| Crystal | Symmetry | System | Theory | Remark | Result | experiment |
|---|---|---|---|---|---|---|
| Ca3In | Fm-3m | +1% biaxial strain in the (001) plane | DFT (PBEsol) | - | density of states N(E) averaged over approximately EF ± 0.2 eV 0.703 states/eV per atom; average vF 4.000 10⁵ m/s; strain energy per atom 0.503 meV atom⁻¹; mean in-plane stress σ∥ (positive = tensile) 0.288 GPa | - |
| β-quartz germania | - | - | DFT (PBE) | without LO-TO splitting | highest Γ-point phonon frequency 938 cm-1 | GeO2 (rutile, P42/mnm): highest zone-centre phonon = 870 cm⁻¹ (B2g Raman) |
| anatase titanium dioxide | I41/amd, #141 | - | vdW-DF | - | computed Eg 2.03 eV | band gap = 3.2 eV (anatase, bulk) |
| NaBH8O7 | P-1 | -1% biaxial strain in the (001) plane | PBE+D3(BJ) | - | d_max from H to its first coordination shell 1.004 angstrom; strain along the (001) plane normal 0.917 % | - |
| Cd3NZn | Pm-3m, #221 | - | DFT-LDA | - | density of states N(E) averaged over approximately EF ± 0.2 eV 0.496 states/eV per atom | - |
| RbC8 | Fddd | at 8 GPa | DFT (r2SCAN) | - | unit-cell parameter a 4.908 angstrom; lattice parameter b 8.502 angstrom; length of lattice vector c 20.56 angstrom; density ρ 2.811 g/cm^3; average nearest-neighbour interatomic distance 1.582 angstrom; minimum first-shell distance around Rb 2.935 angstrom | RbC8 (Fddd): a = 4.926, b = 8.532, c = 22.471 Å (X-ray diffraction, on the paper's own axes) |
| matlockite-type SrFCl | P4/nmm | - | DFT (PBEsol) | - | unit-cell parameter a 4.092 angstrom; length of lattice vector c 6.916 angstrom; density ρ 4.075 g/cm^3; average nearest-neighbour interatomic distance 2.669 angstrom; minimum first-shell distance around F 2.477 angstrom; d_max from F to its first coordination shell 2.477 angstrom | a = 4.126 Å (PbFCl type) |
| CdS2SeZn2 | I-4m2, #119 | +2% axial strain in the [100] direction | DFT (PBEsol) | doubtful | static εr 10.0 | - |
| C7GeSn6 | R3m, #160 | - | PET-MAD-S 1.6 (machine-learned potential) | doubtful: it includes the strain energy of another functional's geometry | ΔEf 1.10 eV/atom | - |
| L12 Fe3Ni | Pm-3m | - | DFT (PBE) | - | net spin moment 1.49 Bohr magnetons per atom | - |
| yttrium niobate | P21/c, #14 | - | vdW-DF | doubtful | electron effective mass 0.70 m0 | - |
| O3ScY | R-3, #148 | keeping the ScInO3 lattice | DFT-LDA | - | average nearest-neighbour interatomic distance 2.040 angstrom; average Y-site bond length (6 nearest neighbors) 2.215 angstrom | - |